r2SCAN meta-GGA run on ReTiSe4 (space group Cmmm, orthorhombic) finished: mean atomic volume = 21.6 Å3/atom
HSE06 hybrid DFT run on CeCu2Si2 (space group I4/mmm) finished: mean atomic volume = 16.1 Å3/atom; vs measured: volume 16.59 Å³/atom (198 K, diffraction)
PET-OMAD-S+D3(BJ) (machine-learned potential) run on Ag2TeCl6 (space group R3, rhombohedral), R3 order with 33% unlike pairs (remark: doubtful: a label or description may not fit the structure that was computed) finished: mean atomic volume = 24.3 Å3/atom
PET-OMAD-S+D3(BJ) (machine-learned potential) run on cinnabar (HgS) (space group P3221), at 1.5 GPa finished: mean atomic volume = 20.8 Å3/atom; vs measured: HgS (P3221) at ambient pressure: volume 23.55 Å³/atom (diffraction)
r2SCAN meta-GGA run on Ag3Cu7 (space group C2/m, monoclinic) finished: mean atomic volume = 13.3 Å3/atom
vdW-DF2 run on gallium(III) telluride (space group I4_1md, tetragonal) finished: mean atomic volume = 39.8 Å3/atom
SevenNet-l3i5 (machine-learned potential) run on Cd6S2SeTe3 (space group P3m1, trigonal), +2% uniaxial strain along [0001] finished: mean atomic volume = 32.0 Å3/atom
HSE12s run on In2Ga2NSb3 (space group R-3m, rhombohedral) finished: mean atomic volume = 21.5 Å3/atom
DFT (PBEsol) run on NaBi2TaO6 (space group R3, rhombohedral), R3 order with 50% unlike pairs finished: mean atomic volume = 14.2 Å3/atom
DFT (PBEsol) run on Mo3GeSi5 (space group I4mm), +1% biaxial strain in the (110) plane finished: mean atomic volume = 13.8 Å3/atom
PET-OMat-S (machine-learned potential) run on MnFe (space group Cmmm, orthorhombic), -2.4% biaxial strain in the (010) plane finished: mean atomic volume = 10.9 Å3/atom
MS0 run on Pd3In2 (space group P-3m1, trigonal) finished: mean atomic volume = 18.5 Å3/atom
DFT (PBEsol) run on Ge7Si4C3 (space group R3m, rhombohedral) finished: mean atomic volume = 17.0 Å3/atom
SevenNet-0+D3(BJ) (machine-learned potential) run on Cs2Ca2H2Cl3F (space group C2/m, monoclinic) finished: mean atomic volume = 25.4 Å3/atom
SCAN run on BaSnZr2O6 (space group Amm2, orthorhombic) finished: mean atomic volume = 14.7 Å3/atom
DFT (PBEsol) run on Ag15P4S16Cl3 (space group I-43d, cubic), -1.5% biaxial strain in the (110) plane (remark: doubtful: the cells may differ in a second way, such as a distortion that only some of them made, so their differences needn't come from the stated change) finished: mean atomic volume = 20.6 Å3/atom; vs measured: unstrained Ag15P4S16Cl3 (I-43d): volume 21.49 Å³/atom (diffraction)
DFT (PBEsol) run on MnAu5 (space group Pmmn, orthorhombic) finished: mean atomic volume = 16.6 Å3/atom
rMS-RPBEl run on Mn2FeGa (space group P4/mmm, tetragonal) (remark: doubtful) finished: mean atomic volume = 12.4 Å3/atom
r2SCAN meta-GGA run on body-centered cubic silver finished: mean atomic volume = 17.5 Å3/atom; vs measured: Ag (Fm-3m): volume 17.05 Å³/atom (293 K, diffraction)
PET-OMAD-S (machine-learned potential) run on A15 trimolybdenum silicide (space group Pm-3n, cubic), -1.5% uniaxial strain along [001] finished: mean atomic volume = 14.2 Å3/atom; vs measured: unstrained Mo3Si (Pm-3n): volume 14.61 Å³/atom (diffraction)
DFT (PBEsol) run on Sc8Pt4Cu2ZnCd (space group P2/m, monoclinic), -1.6% biaxial strain in the (001) plane finished: mean atomic volume = 17.3 Å3/atom
DFT-LDA run on 1T-NiTe2 (space group P-3m1) finished: mean atomic volume = 21.8 Å3/atom; vs measured: volume 22.94 Å³/atom (diffraction)
rVV10 run on MnC18N5H16O4 (space group P-1, triclinic), +1.5% uniaxial strain along [001] (remark: doubtful: the cell isn't fully relaxed) finished: mean atomic volume = 9.6 Å3/atom; vs measured: unstrained MnC18N5H16O4 (P-1): volume 9.96 Å³/atom (296 K, diffraction)
PET-OMAD-S+D3(BJ) (machine-learned potential) run on RbAuSe (space group Cmcm, orthorhombic), -1% biaxial strain in the (001) plane finished: mean atomic volume = 28.3 Å3/atom; vs measured: unstrained RbAuSe (Cmcm): volume 31.76 Å³/atom (diffraction)
r²SCAN+rVV10 run on Rh7Ag (space group Fm-3m, cubic), +1.2% biaxial strain in the (001) plane finished: mean atomic volume = 14.1 Å3/atom
HSE06+D3 run on FeN3O3Br (space group P6_3mc, hexagonal), at 2 GPa finished: mean atomic volume = 16.0 Å3/atom
DFT (PBEsol) run on Co3Pd (space group P6_3/mmc, hexagonal), no spin finished: mean atomic volume = 11.2 Å3/atom
PET-OMat-S (machine-learned potential) run on beta-cesium tin bromide finished: mean atomic volume = 40.6 Å3/atom
DFT (PBEsol) run on Co5Ni2Si2Ge2 (space group P3m1, trigonal) finished: mean atomic volume = 11.3 Å3/atom
MACE-MPA-0 (machine-learned potential) run on Ca3TaTi2O9 (space group P-3m1, trigonal) finished: mean atomic volume = 12.2 Å3/atom
rev-vdW-DF2 run on InSeCl7 (space group P1, triclinic) finished: mean atomic volume = 27.9 Å3/atom
rSCAN run on strontium metaniobate (space group P-31m, trigonal) finished: mean atomic volume = 14.3 Å3/atom; vs measured: SrNb2O6 (P21/c): volume 13.18 Å³/atom (diffraction)